DFT results

With revPBE, we obtain for rhombohedral RbAuC2N2 (space group R-3, #148) an E_form of -0.19 eV per atom.
Calculations on geikielite (MgTiO3) (space group R-3) with LDA (remark: doubtful: it includes the strain energy of another functional's geometry) yield an E_form of -3.34 eV per atom. Experiment gives it a formation enthalpy of -1570 kJ/mol, or -3.26 eV/atom (298 K, Kubaschewski's thermochemical tables).
With SevenNet-l3i5 (machine-learned potential), we obtain for PtNiGe2 (space group Pmn21) an E_form of -0.42 eV per atom.
With SevenNet-0 (machine-learned potential), we obtain for YZrB4 (space group Immm) an E_form of -0.78 eV per atom.